First-principles data

DFT-r2SCAN run on K2B2MnO6 in R-3m finished: net moment = 0.00 μB/atom
DFT-PBEsol run on AlHf in P-6m2, cell parameters taken from TiAl finished: density of states within about 0.2 eV of the Fermi level = 0.951 states/eV per atom, mean Fermi velocity = 4.149 10⁵ m/s
SevenNet-0 (machine-learned potential) run on Al4CaGe4Lu in P2/m finished: bulk modulus = 61 GPa
DFT-r2SCAN run on monoclinic lanthanum tantalate, -0.5% axial strain in the [010] direction finished: volume = 13.6 Å³/atom; vs measured: unstrained LaTaO4 (P21/c): volume 13.59 Å³/atom (diffraction)
DFT-PBE run on ordered Ba0.5Sr0.5TaO3 in P4/mmm finished: density of states within about 0.2 eV of the Fermi level = 0.252 states/eV per atom
DFT-PBEsol run on WZ indium phosphide, external pressure of 0.5 GPa finished: calculated smallest direct gap = 0.688 eV; vs measured: InP (P63mc): band gap 1.42 eV (nanostructure, 300 K, photoluminescence)
DFT-PBEsol run on Hf2SiN4 in R3m (remark: doubtful: the gap is so narrow that the bands may be crossed or inverted) finished: calculated band gap = 0.06 eV
DFT-PBE run on ordered InP0.5Sb0.5 in P-4m2 finished: lattice constant a = 4.445 Å, lattice constant c = 6.319 Å, density = 5.086 g/cm³, mean distance to the nearest neighbour = 2.684 Å
DFT-PBEsol run on In4NP2Sb in R3m, biaxial ε_∥ = -0.5%, (0001) plane finished: volume = 24.6 Å³/atom
rSCAN run on CGeOSn in R3m finished: calculated smallest direct gap = 1.877 eV
DFT-PBEsol run on MoNbS4 in P-6m2 finished: density of states within about 0.2 eV of the Fermi level = 0.428 states/eV per atom
HSE06@PBE run on tetragonal AuCl3Cs perovskite, uniaxially strained by +2.4% along [001], zero transverse strain finished: calculated smallest direct gap = 1.203 eV
DFT-PBEsol run on ordered Hf0.25Zr0.75O2 in R-3m finished: lattice constant a = 3.575 Å, lattice constant c = 35.02 Å, density = 7.456 g/cm³, mean distance to the nearest neighbour = 2.183 Å
MS2 run on B2 CoFe in Pm-3m, +2.4% axial strain in the [001] direction finished: density of states within about 0.2 eV of the Fermi level = 0.471 states/eV per atom, mean Fermi velocity = 5.268 10⁵ m/s, spin polarisation near the Fermi level = -38.28 %, largest spin moment on one atom = 2.959 μB; vs measured: unstrained CoFe (Pm-3m): ordered moment 2.9 μB (for Fe)
GW (G0W0 from PBE) run on CaZnC2O6 in R-3 finished: calculated band gap = 6.86 eV
PET-MAD-S 1.6 (machine-learned potential) run on In2O in Pn-3m finished: elastic constant C11 = 89.56 GPa, elastic constant C12 = 57.12 GPa, elastic constant C44 = -1.17 GPa
DFT-PBE run on ordered Zr0.5Ti0.5PCl, 2D slab, both in-plane lattice constants changed by +1% finished: energy relative to the unstrained cell = 2.136 meV/atom, mean in-plane stress, positive in tension = 1.118 N/m
GFN1-xTB (tight binding) run on gallium arsenide (GaAs) in R-3m finished: transverse speed of sound in a polycrystal = 2.327 km/s, elastic Debye temperature = 262.3 K; vs measured: GaAs (F-43m): transverse speed of sound 3.35 km/s (300 K); GaAs (cubic, F-43m): Debye temperature 344 K
PBEsol+D3 run on CaCdS3Zn in P3m1 finished: calculated band gap = 1.71 eV
DFT-PBE run on As2GaIn2P in P3m1, +1% axial strain in the [0001] direction finished: calculated band gap = 0.00 eV
r2SCAN+rVV10 run on cadmium cobaltite (CdCo2O4) in Pmmn finished: calculated smallest direct gap = 1.220 eV
rev-vdW-DF2 run on CdGe2O4Pt in Cm finished: volume = 13.4 Å³/atom
PET-MAD-S 1.6 (machine-learned potential) run on lithium tantalate (LiTaO3) in P4/mbm finished: volume = 11.3 Å³/atom; vs measured: LiTaO3 (R3c): volume 10.56 Å³/atom (diffraction)
DFT-HSE06 run on ordered Ge0.5Si0.5O2 in P-6m2 finished: calculated smallest direct gap = 6.332 eV